Computed values

compound & space group & method & remark & result & lab value \\
\hline
zirconium(III) chloride (ZrCl3) & C2/m & r2SCAN+rVV10 & - & ρ_calc 3.22 g/cm^3; formation energy ΔE_cp relative to the most competing phases 3 meV/atom; cohesive energy E_c 4.59 eV per atom & ZrCl3 (phase not stated): density = 3.05 g/cm³ \\
sodium hexafluorobismuthate (NaBiF6) & R-3 & r2SCAN+rVV10 & - & total magnetic moment per atom 0.00 μB/atom & - \\
MgLi2F4 & I4/mmm & r2SCAN & - & total magnetic moment per atom 0.00 μB/atom & - \\
Al2Pd6Si & P-62m & r2SCAN & - & modulus of rigidity 34.2 GPa; E 96 GPa & - \\
BaSbO5H3 & P1 & r2SCAN+rVV10 & - & ρ_calc 5.35 g/cm^3; formation energy ΔE_cp relative to the most competing phases 49 meV/atom; cohesive energy E_c 4.37 eV per atom & - \\
quaternary Heusler CrFeCoGa & F-43m & r2SCAN & - & maximum local magnetic moment 2.43 μ_B; saturation magnetic polarisation J_s 0.48 T; magnitude of the spin polarization at the Fermi level 71 %; energy by which FM order is favored over the best competing order -168 meV per magnetic atom & saturation moment per atom = 0.5175 μB (cubic quaternary Heusler, LiMgPdSn type, 8 K, magnetisation isotherm) \\
CrCsF5 & Pnma & r2SCAN+rVV10 & - & total magnetic moment per atom 0.00 μB/atom & - \\
SnLu3Li3Ge2 & P-62m & r2SCAN & - & calculated E_g 0.00 eV & - \\
Bi4Ag3Li9 & P-43m & r2SCAN & - & volume 19.4 Å^3/atom & - \\
α-strontium manganese trioxide & P63/mmc & PBE & - & total magnetic moment per atom 0.00 μB/atom & - \\
IrSiS & Pc & HSE06 & - & calculated E_g 1.66 eV & - \\
Cd4Ag2PtRh & P4/mmm & r2SCAN+rVV10 & - & enthalpy of formation -0.19 eV per atom & - \\
Ti4ZrN4 & I4/m & r2SCAN & - & ρ_calc 5.65 g/cm^3; cohesive energy E_c 6.61 eV per atom; electronic DOS g(E_F) 0.485 per eV per atom & - \\
IrRhO4 & Cmmm & r2SCAN & the magnetic order is undecided & total magnetic moment per atom 0.07 μB/atom & - \\
YKS2 & R-3m & HSE06 & - & calculated minimum direct band gap 4.07 eV & - \\
half-Heusler GaPtTa & - & r2SCAN & - & Bader charge on Pt -1.94 e & - \\